Calculated properties

Q: What does DFT-PBEsol give for CrN [I4/mmm]?
A: The density of states N(E) averaged over approximately EF ± 0.4 eV is 0.793 states/eV per atom, the Voigt–Reuss–Hill shear modulus is 142.6 GPa, the Young's modulus (Voigt–Reuss–Hill average) is 363.7 GPa, the Voigt-Reuss-Hill Poisson ratio ν_VRH is 0.276, the aggregate compressional wave velocity VP is 8.413 km s⁻¹ and the transverse sound velocity vt of the polycrystalline aggregate is 4.683 km s⁻¹.
In experiments on CrN (B1-NaCl, Fm-3m), the Young's modulus is 400 GPa. In experiments on CrN (Fm-3m), the Poisson's ratio is 0.22 (film).